Compound, Symmetry, Case, Functional, Mean atomic volume [Å³ per atom], lab value
W4Se7Te, P3m1, -1.5% biaxial strain in the (0001) plane, SevenNet-0+D3(BJ) (machine-learned potential), 20.4, -
body-centered cubic titanium, -, -, EAM (force field), 17.8, "volume 17.68 Å³/atom (298 K, diffraction)"
Ca2SSe, P-6m2, -, PBEsol+D3(BJ), 28.1, -
zirconium nitride, P63/mmc, uniaxial [0001] strain of -0.5%, r2SCAN, 12.0, unstrained ZrN (Fm-3m): volume 11.99 Å³/atom (diffraction)
tetragonal tungsten monoboride, -, uniaxial [110] strain of -2%, PBEsol, 10.2, unstrained WB (I41/amd): volume 10.27 Å³/atom (diffraction)
SnSi3O8, P3m1, -, rigid-ion Morse (force field), 19.6, -
AuIn2Sn2, Aea2, under biaxial strain of +3% in the (001) plane, MACE-MPA-0 (machine-learned potential), 26.3, -
Mo3ReS8, Pm, -, PBE+D3(BJ), 17.1, -
InAlSb2, P-4m2, -, PBEsol, 31.8, -
YLuSi2O7, C2, -, SevenNet-0 (machine-learned potential), 13.1, -
W4S3Se2Te3, Pm, -, r²SCAN+rVV10, 23.1, -
GeSiO4, P63, -, r2SCAN, 16.5, -
Ag3Cu2NiSn2, Amm2, under biaxial strain of -0.75% in the (010) plane, PBEsol, 15.8, -
NaMnO2, P-1, -, PBE+U, 11.4, NaMnO2 (C2/m): volume 10.70 Å³/atom (diffraction)
Ti3V2Si3, P63/mcm, under biaxial strain of -1% in the (10-10) plane, PET-OMAD-S (machine-learned potential), 13.8, -
Sc3InAlN5, R3m, under biaxial strain of +1.2% in the (0001) plane, LDA, 10.8, -
La3Ti2N3O4, I-4m2, under 4 GPa, LDA, 12.6, -
HfTiNbVN4, P2/m, -, PET-OMat-S (machine-learned potential), 10.4, -
C, R-3m, +1% uniaxial strain along [1-100], LDA, 8.9, unstrained C (Fd-3m): volume 5.67 Å³/atom (diffraction)
MgCdO2, P3m1, -, PBEsol, 14.0, -
Hf3Zr4N7, Immm, -, r2SCAN, 11.8, -
In5AsSb4, R3m, -, PET-OMat-S (machine-learned potential), 35.1, -
WMo3N2, Imm2, under biaxial strain of +1.6% in the (100) plane, PBE, 12.6, -
CoPtB, Ima2, -, BLYP, 11.5, -